DFT results

compound, space group, system, observed, functional, result
thiourea (CH4N2S), Pnma, +2.4% uniaxial strain along [001], -, HSE06+D3, theoretical electronic band gap 4.63 eV
monoclinic S2Se2Sn2Te2V, "C2/m, #12", -, -, PBEsol+SOC, DOS near EF (about ±0.2 eV) 0.525 states/eV per atom; maximum atom-resolved spin moment 0.973 μB; largest orbital moment magnitude on any atom 0.043 μB
orthorhombic Ni7Pd5, "Cmmm, #65", keeping the Co5Ni7 lattice, -, MACE-MPA-0 (machine-learned potential), "Hill shear modulus 118.4 GPa; polycrystalline Young's modulus (Hill) 326.1 GPa; ν_VRH 0.377; speed of sound (longitudinal, polycrystalline) 7.099 km/s; speed of sound (shear waves, polycrystal) 3.153 km/s; ΘD (elastic) 477.0 K"
tetragonal AsFePd, "P4/nmm, #129", -, -, r2SCAN-L, DOS near EF (about ±0.2 eV) 0.593 states/eV per atom; near-EF spin polarization -44.40 %; maximum atom-resolved spin moment 1.395 μB
tetragonal AsCa4ClS2, "I4/mmm, #139", -, -, PET-OMAD-S (machine-learned potential), frequency of the lowest Γ-point optical mode (negative values denote imaginary frequencies) 97.02 1/cm
trigonal magnesium telluride, "P-3m1, #164", -, MgTe (P63mc): volume 33.00 Å³/atom (diffraction), r2SCAN+D3(BJ), volume 32.8 A^3/atom
trigonal CuF6InRb, "P-31m, #162", -, -, r²SCAN, DOS near EF (about ±0.4 eV) 0.248 states/eV per atom; near-EF spin polarization -83.60 %; maximum atom-resolved spin moment 0.834 μB; energy difference ΔE with respect to the P312 ordered configuration 99.86 meV/atom
anti-CdCl2-type caesium oxide, "R-3m, #166", biaxially strained by -1.5% in the (0001) plane, Cs2O (R-3m): band gap 2.0 eV (n-type), PBE0@PBE, theoretical electronic band gap 3.03 eV
Mo2TiSe3Te3, Cm, -, -, r2SCAN+rVV10, density ρ 6.649 g/cm³; mean nearest-neighbour (NN) spacing 2.565 angstrom; length of lattice vector a 14.42 angstrom; unit-cell edge length b 3.485 angstrom; c lattice constant 9.118 angstrom; angle between the a and c axes of the conventional cell 110.5 deg
tetragonal AlIr4Ti5, "P4/mmm, #123", -, -, GGA-PBEsol, formation energy per atom -0.71 eV atom⁻¹
rhombohedral BaO8Se2Tl2, "R-3m, #166", -, -, GGA-PBEsol, average electron effective mass 0.56 m₀
RbCuMnTe2, I-4m2, -1.2% uniaxial strain along [001], -, HSE12s, theoretical electronic band gap 2.03 eV
tetragonal Fe4Mn5Pd, "P4/mmm, #123", -, -, optPBE-vdW, net magnetization 1.72 μ_B/atom
BaSrZr2O6, R3m, -, -, HSE, theoretical electronic band gap 4.89 eV
L10 CoPt, P4/mmm, -, "ordered moment 1.7 μB (for Co, on a powder)", r²SCAN, DOS near EF (about ±0.2 eV) 0.753 states/eV per atom; mean magnitude of the group velocity on the Fermi surface 4.519 10⁵ m/s; near-EF spin polarization -60.68 %; maximum atom-resolved spin moment 2.164 μB
Y2ZrIr3, P4/mmm, "+2% biaxial strain in the (001) plane, other dimensions held", -, BLYP, theoretical electronic band gap 0.00 eV